Calculated properties

| formula | symmetry | system | theory | remark | computed band gap [eV] | observed |
|---|---|---|---|---|---|---|
| SiO2 | P6222 | ε_biax = +1.5% in the (10-10) plane | HSE06@PBE | - | 7.34 | unstrained SiO2 (amorphous): band gap = 9.1 eV |
| In2AlAs3 | I-4m2 | - | PBE0@PBE | - | 1.55 | - |
| ordered Hg0.4Mg0.6S0.8Se0.2 | R3m | +2% biaxial strain in (0001), no Poisson relaxation | GGA-PBEsol | - | 0.21 | - |
| tausonite (TiSrO3) | - | P = 3 GPa | PBEsol0 | - | 4.00 | TiSrO3 (Pm-3m) at ambient pressure: band gap = 3.2 eV (powder, photoelectrochemical photocurrent spectrum) |
| CrLiO2 | C2/m | - | r²SCAN | - | 2.64 | - |
| ordered Sn0.1875Si0.3125Ge0.5 | Pmm2 | - | GGA-PBE | - | 0.00 | - |
| ordered In0.25Ga0.75Se0.5S0.5 | P3m1 | +1.5% strain applied along the [1-100] axis | r2SCAN+D4 | - | 1.39 | - |
| FeSeS | Pmn21 | -1.2% biaxial strain in the (100) plane | GW (G0W0 from PBEsol) | - | 0.76 | - |
| hcp Ag | P63/mmc | ε_biax = +1.5% in the (0001) plane | GGA-PBEsol | - | 0.00 | unstrained Ag (Fm-3m): band gap = 0 eV (a metal, no gap) |
| MoTe2 | - | atomically thin sheet | HSE06@PBE | - | 1.68 | - |
| Sr2InVS6 | Pmm2 | - | PBEsol0 | - | 1.22 | - |
| ordered Ga0.25Al0.75N | P3m1 | same cell size and shape as InAl3N4 | GW (G0W0 from PBEsol) | - | 3.81 | Ga0.25Al0.75N (alloy, wurtzite, P63mc): band gap = 5.25 eV (film, 300 K, deep-UV photoluminescence) |
| tetragonal HfO2 | - | ε_biax = +2.25% in the (001) plane | GW (G0W0 from PBE) | - | 6.01 | unstrained HfO2 (phase not stated): band gap = 5.65 eV (300 K) |
| In6GeSSe4 | - | sheet | HSE | doubtful: a label or description may not fit the structure that was computed | 0.00 | - |
| CuTe2Cl | - | atomically thin sheet | revPBE+D3(BJ) | - | 0.88 | - |
| Sn7ZnO8 | Pmm2 | -1.5% biaxial strain in the (001) plane | HSE06@PBE | - | 1.04 | - |
| vacancy-ordered double perovskite Cs2SnCl6 | Fm-3m | - | HSE06@PBE | - | 3.96 | band gap = 3.9 eV (vacancy-ordered double perovskite) |
| AgW3 | Pm-3m | - | r²SCAN | - | 0.00 | - |
| Al2TaNbO8 | Cm | -2.4% biaxial strain in the (010) plane | HSE06@PBE | - | 5.65 | - |
| Cd6S3Se2Te | P31m | uniaxial [1-100] strain of +3%, laterally clamped | PBE0@PBE | - | 1.92 | - |
| rock-salt PbSe | Fm-3m | - | GW (G0W0 from PBE) | - | 0.73 | band gap = 0.26 eV (rocksalt, direct) |
| AlGa5N6 | R3 | -0.5% strain applied along the [0001] axis | GGA-PBEsol | - | 2.30 | - |
| SnGaSr | P63/mmc | - | HSEsol | - | 0.00 | - |
| Na2SiO3 | Cmc21 | ε_biax = +2% in the (010) plane | HSE06@PBE | - | 5.55 | - |
| Cd2SSe | P-4m2 | +2% uniaxial strain along [100], other dimensions held | HSE06@PBE | - | 1.42 | - |
| AlCsO2 | Fd-3m | - | GW (G0W0 from PBE) | - | 6.69 | - |
| ZrMoN2 | P4/mmm | same cell size and shape as HfZrN2 | GGA-PBE | - | 0.00 | - |
| ordered Sn0.5Ge0.5Si2N4 | Pm | - | PBE0@PBE | - | 4.80 | - |
| Al2TaTi | C2/m | +1.5% strain applied along the [010] axis | GGA-PBEsol | - | 0.00 | - |
| AlNbTiC | P-6m2 | ε_biax = -0.5% in the (0001) plane | GGA-PBEsol | - | 0.00 | - |
| MgHg2Te3 | P3m1 | - | GGA-PBEsol | - | 0.00 | - |
| A15 AuZr3 | - | ε_biax = +1% in the (110) plane | optB88-vdW | - | 0.00 | unstrained AuZr3 (Pm-3n): band gap = 0 eV (a metal, no gap) |